Calculated properties

Crystal & Symmetry & Theory & Remark & Result & experiment \\
\hline
GdYGaHf$_3$N$_3$ & C2/m, #12 & r²SCAN & - & largest atomic moment 6.91 μB; magnetisation 0.00 T; size of the spin polarisation at Fermi level 0.00 %; lead of parallel spins over the best other order -4 meV per magnetic atom & - \\
Co6Sn2B & Fm-3m & r²SCAN & - & largest atomic moment 1.03 μB; magnetisation 0.00 T; size of the spin polarisation at Fermi level 0.00 %; lead of parallel spins over the best other order -12 meV per magnetic atom & - \\
Sc9Mg3B12F2 & P31m & r²SCAN & - & largest atomic moment 0.06 μB; magnetisation 0.02 T; size of the spin polarisation at Fermi level 0.00 % & - \\
Sr$_2$CrGeO$_6$ & Fm$\bar{3}$m, #225 & r²SCAN+U & - & largest atomic moment 1.68 μB; magnetisation 0.00 T; lead of parallel spins over the best other order -11.2 meV per magnetic atom & - \\
Hf$_5$BN$_3$ & R$\bar{3}$m, #166 & r²SCAN & the magnetic order is undecided & largest atomic moment 0.04 μB; magnetisation 0.02 T; size of the spin polarisation at Fermi level 8 % & - \\
CrICl & Pmmn, #59 & r²SCAN+rVV10 & - & largest atomic moment 3.50 μB; magnetisation 0.00 T; lead of parallel spins over the best other order -20 meV per magnetic atom & - \\
Na$_3$Cu$_4$O$_8$ & P$\bar{1}$, #2 & r²SCAN & - & largest atomic moment 0.13 μB; magnetisation 0.07 T; size of the spin polarisation at Fermi level 92 % & - \\
Fe4GeBAs & P4/mbm & r²SCAN & - & largest atomic moment 2.47 μB; magnetisation 1.29 T; size of the spin polarisation at Fermi level 51 %; lead of parallel spins over the best other order 23 meV per magnetic atom & - \\
NdCoSi & I4$_1$md, #109 & r²SCAN+rVV10 & 4f moments left out & largest atomic moment 1.16 μB; magnetisation 0.00 T; size of the spin polarisation at Fermi level 0.00 %; lead of parallel spins over the best other order -28 meV per magnetic atom & - \\
alpha-AgSO$_4$ & C2/c, #15 & r²SCAN & - & largest atomic moment 0.43 μB; magnetisation 0.00 T; lead of parallel spins over the best other order -56 meV per magnetic atom & - \\
Ni$_2$CuZn & Pmma, #51 & r²SCAN & the magnetic order is undecided & largest atomic moment 0.36 μB; magnetisation 0.14 T; size of the spin polarisation at Fermi level 61 %; lead of parallel spins over the best other order 1 meV per magnetic atom & - \\
CrZr$_2$VN$_4$ & R$\bar{3}$m, #166 & r²SCAN & - & largest atomic moment 2.19 μB; magnetisation 0.00 T; size of the spin polarisation at Fermi level 0.00 %; lead of parallel spins over the best other order -74 meV per magnetic atom & - \\
Ac$_4$Co$_3$WO$_{12}$ & P2$_1$/c, #14 & r²SCAN+U & - & largest atomic moment 2.57 μB; magnetisation 0.00 T; lead of parallel spins over the best other order -53 meV per magnetic atom & - \\
Ni9Pt & P4/nmm & r²SCAN & the magnetic order is undecided & largest atomic moment 0.87 μB; magnetisation 0.74 T; size of the spin polarisation at Fermi level 74 %; lead of parallel spins over the best other order 1 meV per magnetic atom & - \\
Fe$_2$P & R$\bar{3}$m, #166 & r²SCAN & - & largest atomic moment 2.37 μB; magnetisation 0.00 T; size of the spin polarisation at Fermi level 0.00 %; lead of parallel spins over the best other order -162 meV per magnetic atom & Fe2P (P-62m): ordered moment 2.2 μB (for Fe, the largest, at the site with five P neighbours, by neutron diffraction); Fe2P (hexagonal Fe2P type, P-62m): saturation moment per atom 0.9567 μB (magnetisation) \\
FeCo$_3$Si$_4$ & R3, #146 & r²SCAN & - & largest atomic moment 0.98 μB; magnetisation 0.00 T; size of the spin polarisation at Fermi level 0.00 %; lead of parallel spins over the best other order -9 meV per magnetic atom & - \\
K2InCr2HfSe8 & C2 & r²SCAN & the magnetic order is undecided & largest atomic moment 2.88 μB; magnetisation 0.16 T; size of the spin polarisation at Fermi level 43 %; lead of parallel spins over the best other order 0.0 meV per magnetic atom & - \\
FeGe$_3$ & P$\bar{1}$, #2 & r²SCAN & - & largest atomic moment 1.19 μB; magnetisation 0.00 T; size of the spin polarisation at Fermi level 0.00 %; lead of parallel spins over the best other order -32 meV per magnetic atom & - \\
TiNb$_3$SiS$_4$ & I4/mcm, #140 & r²SCAN & the magnetic order is undecided & largest atomic moment 0.19 μB; magnetisation 0.03 T; size of the spin polarisation at Fermi level 44 % & - \\
Li$_3$Cu$_4$O$_8$ & P$\bar{1}$, #2 & r²SCAN & the magnetic order is undecided & largest atomic moment 0.23 μB; magnetisation 0.08 T; size of the spin polarisation at Fermi level 100 %; lead of parallel spins over the best other order 2 meV per magnetic atom & - \\
LiCu7Mo3O16(ClO4) & P1 & HSE06 & the magnetic order is undecided & largest atomic moment 0.75 μB; magnetisation 0.03 T; lead of parallel spins over the best other order -6.9 meV per magnetic atom & - \\
FeAl$_8$Mo$_7$O$_{24}$ & Pm, #6 & r²SCAN+U & the magnetic order is undecided & largest atomic moment 3.94 μB; magnetisation 0.20 T; lead of parallel spins over the best other order -61 meV per magnetic atom & - \\
TaMnGe & P$\bar{6}$2m, #189 & r²SCAN & the magnetic order is undecided & largest atomic moment 3.02 μB; magnetisation 0.21 T; size of the spin polarisation at Fermi level 22 %; lead of parallel spins over the best other order -71 meV per magnetic atom & - \\
Co$_4$PtGe & Amm2, #38 & r²SCAN & - & largest atomic moment 1.86 μB; magnetisation 1.14 T; size of the spin polarisation at Fermi level 64 %; lead of parallel spins over the best other order 38.9 meV per magnetic atom & - \\
Sc3Mn18Sn19 & C2/m & r²SCAN & - & largest atomic moment 3.71 μB; magnetisation 0.00 T; size of the spin polarisation at Fermi level 0.00 %; lead of parallel spins over the best other order -24 meV per magnetic atom & - \\
YMo$_{19}$O$_{59}$ & P1, #1 & r²SCAN+U & the magnetic order is undecided & largest atomic moment 0.71 μB; magnetisation 0.01 T; lead of parallel spins over the best other order 0.0 meV per magnetic atom & - \\
Ba3CaLa2Fe6O16 & P4mm & r²SCAN+U & - & largest atomic moment 3.87 μB; magnetisation 0.00 T; lead of parallel spins over the best other order -286 meV per magnetic atom & - \\
LaEuN$_3$ & Cmcm, #63 & r²SCAN & - & largest atomic moment 6.29 μB; magnetisation 0.84 T; size of the spin polarisation at Fermi level 45 %; lead of parallel spins over the best other order 7.6 meV per magnetic atom & - \\
NaFe$_{12}$Sb$_6$ & P$\bar{3}$1m, #162 & r²SCAN & - & largest atomic moment 2.74 μB; magnetisation 1.12 T; size of the spin polarisation at Fermi level 35 %; lead of parallel spins over the best other order 17 meV per magnetic atom & - \\
Ni7Te & I4/m & r²SCAN & - & largest atomic moment 0.83 μB; magnetisation 0.48 T; size of the spin polarisation at Fermi level 60 %; lead of parallel spins over the best other order 13 meV per magnetic atom & - \\
Y$_3$Zr$_2$InSn$_2$ & Cmcm, #63 & r²SCAN & - & largest atomic moment 0.66 μB; magnetisation 0.00 T; size of the spin polarisation at Fermi level 0.00 %; lead of parallel spins over the best other order -24 meV per magnetic atom & - \\
SnTaN$_2$ & P6$_3$/mmc, #194 & r²SCAN & the magnetic order is undecided & largest atomic moment 0.21 μB; magnetisation 0.11 T; size of the spin polarisation at Fermi level 12 %; lead of parallel spins over the best other order 1 meV per magnetic atom & - \\